monoclinic W<sub>3</sub>S<sub>5</sub>Te (Cm), 2D form, 2 ML / PBE+D3(BJ) / theoretical E<sub>g</sub>: 1.00 eV
monoclinic SnTiS<sub>4</sub> (P2/m), 2D form, number of layers: 1 / PBE+D3(BJ) (remark: doubtful: the gap is so narrow that the bands may be crossed or inverted) / theoretical E<sub>g</sub>: 0.04 eV
monoclinic AgKSb<sub>2</sub>S<sub>4</sub> (C2) / r²SCANh / theoretical E<sub>g</sub>: 1.66 eV
NiY, film with its surfaces parallel to the (001) planes, roughly 11 Å in thickness, outermost Ni sites occupied by Cr / DFT (PBE) / theoretical E<sub>g</sub>: 0.00 eV
rhombohedral BiYTe<sub>3</sub> (R3m) / HSE06@PBE / theoretical E<sub>g</sub>: 1.23 eV
hexagonal SiSn (P6<sub>3</sub>mc), (10-10) surface, d<sub>slab</sub> = 7.3 Å, hydrogen termination / DFT (PBE) / theoretical E<sub>g</sub>: 1.00 eV
Al3As2Sb (P3m1), (11-20) surface, 8.3 Å film / HSE06 hybrid DFT / theoretical E<sub>g</sub>: 1.60 eV
BiInSe3 (R3m), sheet, 1 layer / HSE06@PBE / theoretical E<sub>g</sub>: 1.80 eV [lab value: BiInSe3 (alloy, R-3m): band gap 0.85 eV (film, optical)]
rock-salt lead telluride (Fm-3m), (001) surface, 12.9 Å thin film / HSE06 hybrid DFT / theoretical E<sub>g</sub>: 1.51 eV [lab value: bulk PbTe (rock salt, Fm-3m): band gap 0.31 eV (300 K)]
zinc oxide (ZnO), film with its surfaces parallel to the (10-10) planes, with a thickness of about 11 Å / DFT (PBE) / theoretical E<sub>g</sub>: 0.89 eV
h-magnesium oxide (P6<sub>3</sub>/mmc), (10-10) surface, 12.2 Å thin film / rSCAN / theoretical E<sub>g</sub>: 3.60 eV [lab value: bulk MgO (rock-salt, Fm-3m): band gap 8.0 eV (approximate value)]
monoclinic Ge<sub>2</sub>STe (Cm) / DFT-LDA / theoretical E<sub>g</sub>: 0.61 eV
rhombohedral In<sub>2</sub>TeSe (R3m), 2D form, 3 ML / HSE06@PBE / theoretical E<sub>g</sub>: 0.95 eV
monoclinic ZrHf<sub>2</sub>S<sub>4</sub>Se<sub>2</sub> (C2/m), 2D form, 2 ML / DFT-LDA / theoretical E<sub>g</sub>: 0.72 eV
hexagonal In<sub>2</sub>CaP<sub>2</sub> (P6<sub>3</sub>/mmc), (11-20) surface, 8.0 Å thin film / PW91 / theoretical E<sub>g</sub>: 0.36 eV
rhombohedral Hg<sub>5</sub>S<sub>3</sub>Te<sub>2</sub> (R3m), (11-20) surface, 8.8 Å thin film / DFT (PBE) / theoretical E<sub>g</sub>: 0.93 eV
tetragonal zirconium germanate (ZrGeO<sub>4</sub>) (I4<sub>1</sub>/a), (001) surface, 5.3 Å thin film / DFT (PBEsol) / theoretical E<sub>g</sub>: 3.70 eV
monoclinic PtSnS<sub>2</sub>Se<sub>2</sub> (P2/m), 2D form, 2 ML / PBE+D3(BJ) / theoretical E<sub>g</sub>: 0.94 eV
cubic antiperovskite Ba<sub>3</sub>NAs / WC / theoretical E<sub>g</sub>: 0.00 eV
SnHfS<sub>4</sub>, film with its surfaces parallel to the (110) planes, ~8 Å thick ({100} of the parent cubic lattice), outermost S replaced by O / HSE06@PBE / theoretical E<sub>g</sub>: 1.67 eV
orthorhombic Ta<sub>3</sub>CN<sub>2</sub> (Amm2) / WC / theoretical E<sub>g</sub>: 0.00 eV
Mg4ZnCdO6 (Cm) / DFT (PBEsol) / theoretical E<sub>g</sub>: 2.16 eV
orthorhombic Bi<sub>2</sub>InTl (Pmma), (100) surface, 9.7 Å thin film / revPBE / theoretical E<sub>g</sub>: 0.00 eV
rhombohedral Al<sub>2</sub>TeSe (R3m), 2D form, 4 ML / r²SCAN+D3(BJ) / theoretical E<sub>g</sub>: 1.32 eV
rhombohedral Cs<sub>2</sub>HF (R-3m) / HSE06@PBE / theoretical E<sub>g</sub>: 4.21 eV
cubic strontium titanate (Pm-3m) / GW (G0W0@PBE) / theoretical E<sub>g</sub>: 3.36 eV [lab value: band gap 3.2 eV (powder, photoelectrochemical photocurrent spectrum)]
monoclinic Mo<sub>3</sub>WO<sub>12</sub> (Cm), 2D form, number of layers: 1 / HSE06@PBE / theoretical E<sub>g</sub>: 2.76 eV
Ta2NbCN2 (Amm2), (010) surface, 18.5 Å film / DFT (PBE) / theoretical E<sub>g</sub>: 0.00 eV
monoclinic molybdenum sulfide selenide (MoSeS) (C2/m) / r²SCAN+rVV10 / theoretical E<sub>g</sub>: 0.96 eV [lab value: MoSeS (Janus 1H monolayer, P3m1): optical gap 1.75 eV (monolayer, 77 K, photoluminescence)]
tetragonal Hg<sub>5</sub>Se<sub>4</sub>Te (I-4m2), (100) surface, 8.8 Å thin film / r2SCAN meta-GGA / theoretical E<sub>g</sub>: 0.74 eV
orthorhombic Ga<sub>2</sub>BAs<sub>3</sub> (Imm2), (100) surface, 7.6 Å thin film / HSE06 hybrid DFT / theoretical E<sub>g</sub>: 1.27 eV
lacunar spinel GaV<sub>4</sub>S<sub>8</sub> (F-43m), (001) surface, 9.6 Å thin film / DFT-LDA / theoretical E<sub>g</sub>: 0.00 eV [lab value: bulk GaV4S8 (cubic lacunar spinel, F-43m): band gap 0.26 eV (single crystal, 300 K, infrared reflectivity)]